First-principles data

We ran B1WC on C₉Fe₃O₉Te₂ (P-1) (at a pressure of 0.5 GPa) and found that its computed energy band gap is 2.7 eV.

We ran GGA-PBEsol on Pb4SSe2Te (F222) (remark: doubtful: it relaxed to a cell whose proportions differ from the given one's by over 8%) and found that its V/N is 29 Å³/atom.

We ran SevenNet-0 (machine-learned potential) on Sn4GeSi3 (Cm) (+1.6% biaxial strain in the (001) plane) and found that its V/N is 28 Å³/atom.

When cubic ReO₃ is calculated with SG4, the V/N is 13 Å³/atom. When it is measured, the volume is 13.02 Å³/atom (diffraction).

We ran r²SCAN on CuIn3As2S2 (P-4m2) and found that its lowest optical phonon frequency at Γ (imaginary shown as negative) is 28.89 1/cm.

When Mn₄Fe₃Ni (I4/mmm) is calculated with GGA-PBEsol, the average DOS within approximately ±0.2 eV of the Fermi level is 1.225 states/eV per atom, the spin polarization near the Fermi level is 51.95 %, the maximum spin magnetic moment on a single atom is 2.276 Bohr magnetons, the magneto-crystalline anisotropy energy per atom (positive values indicate an easy axis) is -0.011 meV/atom, the magnetocrystalline anisotropy energy density (positive for an easy axis) is -0.163 MJ/m³ and the orbital magnetic moment of the most magnetic element is 0.014 Bohr magnetons.

When AgBC₄PN₃ (R3m) (+2.4% axial strain along [11-20] at fixed cross-section) is calculated with GGA-PBEsol, the ΔE vs. the undeformed cell is 1.431 meV/atom and the σ_uniaxial (tensile > 0) is 1.128 GPa.

We ran GGA-PBEsol on TiW₂AlC₂ (P6₃/mmc) and found that its V/N is 12 Å³/atom.